{"formula": "CdMg3S3Te", "sg": "R3m", "xc": "PET-OMat-S (machine-learned potential)", "V/N [Å³/atom]": 26}
{"formula": "Sn3S", "sg": "Pmm2", "case": "+3% biaxial strain in the (001) plane", "xc": "vdW-DF-cx", "V/N [Å³/atom]": 28}
{"formula": "hexagonal Cu₅Si", "sg": "P6̄2m, No. 189", "xc": "mBEEF", "V/N [Å³/atom]": 11}
{"formula": "tetragonal Co₄Ga₃Sn", "sg": "P4/mmm, No. 123", "case": "-1.5% uniaxial deformation along [100]", "xc": "GGA-PBEsol", "V/N [Å³/atom]": 12}
{"formula": "trigonal HfTi₅C₄", "sg": "P3m1, No. 156", "xc": "GGA-PBEsol", "V/N [Å³/atom]": 12}
{"formula": "DyTi2InGa3", "sg": "Fmm2", "xc": "GGA-PBEsol", "V/N [Å³/atom]": 18}
{"formula": "Ba3SrGe2O6", "sg": "P-3m1", "case": "-2% biaxial strain in the (10-10) plane", "xc": "GGA-PBEsol", "V/N [Å³/atom]": 18}
{"formula": "rhombohedral SiCl₃", "sg": "R3̄, No. 148", "case": "biaxially strained by -1.6% in the (0001) plane", "xc": "HSE06+D3", "V/N [Å³/atom]": 31}
{"formula": "orthorhombic Al₄NAs₃", "sg": "Amm2, No. 38", "case": "pressure: 4 GPa", "xc": "r²SCAN", "V/N [Å³/atom]": 18}
{"formula": "tetragonal LaAg₆Si₂", "sg": "P4/mmm, No. 123", "xc": "GGA-PBEsol", "V/N [Å³/atom]": 18}
{"formula": "orthorhombic Y₃SiN", "sg": "Cmcm, No. 63", "xc": "PET-OMat-S (machine-learned potential)", "V/N [Å³/atom]": 21}
{"formula": "tetragonal Ca₄Cu₈PbGeAs₆", "sg": "I4̄2m, No. 121", "xc": "HSE", "V/N [Å³/atom]": 18}
{"formula": "trigonal V₂PdAuS₄", "sg": "P312, No. 149", "xc": "r²SCAN", "V/N [Å³/atom]": 16}
{"formula": "rhombohedral Mg₅SSeTe₃", "sg": "R3m, No. 160", "case": "-2.4% uniaxial deformation along [11̄00]", "xc": "r²SCAN", "V/N [Å³/atom]": 29}
{"formula": "cubic ZnScPdNi", "sg": "F4̄3m, No. 216", "xc": "r²SCAN", "V/N [Å³/atom]": 15}
{"formula": "monoclinic Ta₂Re₄Mo", "sg": "C2/m, No. 12", "xc": "r2SCAN+SOC", "V/N [Å³/atom]": 16}
{"formula": "monoclinic Bi₃SbS₃", "sg": "P2₁/m, No. 11", "xc": "r²SCAN", "V/N [Å³/atom]": 32}
{"formula": "cubic CuAg₇", "sg": "Fm3̄m, No. 225", "case": "biaxially strained by +1% in the (100) plane", "xc": "GGA-PBEsol", "V/N [Å³/atom]": 16}
{"formula": "tetragonal Ga₂AlAs₃", "sg": "I4̄m2, No. 119", "case": "biaxially strained by +2.4% in the (001) plane", "xc": "MS2", "V/N [Å³/atom]": 23}
{"formula": "monoclinic Cd₃Hg₃Se₂Te₄", "sg": "Cm, No. 8", "xc": "HSE", "V/N [Å³/atom]": 33}
{"formula": "monoclinic BePb₂SnTe₄", "sg": "P2/m, No. 10", "xc": "GGA-PBEsol", "V/N [Å³/atom]": 29}
{"formula": "monoclinic Hf₂InTe₄", "sg": "P2/m, No. 10", "xc": "SevenNet-l3i5 (machine-learned potential)", "V/N [Å³/atom]": 35}
{"formula": "tetragonal PbHgS₂", "sg": "P4/mmm, No. 123", "xc": "PET-OMat-S (machine-learned potential)", "V/N [Å³/atom]": 26}
{"formula": "α-CF₄", "sg": "C2/c, No. 15", "xc": "r2SCAN+D3(BJ)", "V/N [Å³/atom]": 13, "measured": "volume 13.28 Å³/atom (diffraction)"}
{"formula": "orthorhombic HgMg₂SeTe₂", "sg": "C222, No. 21", "xc": "r²SCAN", "V/N [Å³/atom]": 28}
{"formula": "orthorhombic UAu₂", "sg": "Cmmm, No. 65", "case": "biaxially strained by +2% in the (001) plane", "xc": "GGA-PBEsol", "V/N [Å³/atom]": 20, "measured": "unstrained UAu2 (P-3m1): volume 20.30 Å³/atom (diffraction)"}
{"formula": "RbKNaAs", "sg": "P63mc", "xc": "DFT-LDA", "V/N [Å³/atom]": 31}
{"formula": "orthorhombic Zr₃TiHf₂Ge₄", "sg": "Amm2, No. 38", "xc": "r2SCAN+rVV10", "V/N [Å³/atom]": 19}
{"formula": "cubic CsVF₆", "sg": "F4̄3m, No. 216", "xc": "r²SCAN", "remark": "doubtful", "V/N [Å³/atom]": 22}
{"formula": "monoclinic Na₂NiSnO₄", "sg": "P2/m, No. 10", "case": "parallel magnetic moments", "xc": "GGA-PBEsol", "V/N [Å³/atom]": 11}
{"formula": "triclinic C₅H₉NO₆S", "sg": "P1̄, No. 2", "case": "+3% uniaxial deformation along [001]", "xc": "HSE06+D3", "V/N [Å³/atom]": 10, "measured": "unstrained C5H9NO6S (P-1): volume 10.08 Å³/atom (295 K, diffraction)"}
{"formula": "orthorhombic La₆In₂AlGe", "sg": "F222, No. 22", "xc": "HSE", "V/N [Å³/atom]": 31}